Compound, Space group, Case, Functional, Volume per atom [A^3/atom], expt.
orthorhombic ordered Sn0.5Ge0.5, No. 24, -, PBEsol, 28, -
rhombohedral bismuth ruthenium oxide BiRuO3, No. 161, +3% equibiaxial strain in (0001), PBE, 13, -
trigonal LiAgB2Si2, No. 164, under 6 GPa, WC, 12, -
B4 magnesium oxide, -, -, PBE, 12, MgO (Fm-3m): volume = 9.34 Å³/atom (diffraction)
t-tellurium, -, -, PBEsol, 32, volume = 33.77 Å³/atom (diffraction)
germanium-II, -, -, PBE, 19, "Ge (Fd-3m): volume = 22.64 Å³/atom (298 K, diffraction)"
LuNi2B2C, I4/mmm, -1.5% biaxial strain in the (001) plane, CHGNet 0.3.0 (machine-learned potential), 10, -
orthorhombic tungsten molybdenum oxide W2MoO9, No. 65, -, SevenNet-l3i5 (machine-learned potential), 16, -
tetragonal lead zirconium titanium oxide Pb3ZrTi2O9, No. 99, -1.2% equibiaxial strain in (100), PBE, 14, -
tetragonal water, No. 102, -, SevenNet-l3i5+D3(BJ) (machine-learned potential), 6, H2O (R-3): volume = 8.32 Å³/atom (diffraction)
HfNbV2O8, C2/m, -, PET-OMat-S (machine-learned potential), 12, -
tetragonal yttrium scandium nitride YScN2, No. 123, uniaxial [110] strain of -0.8%, PBE, 13, -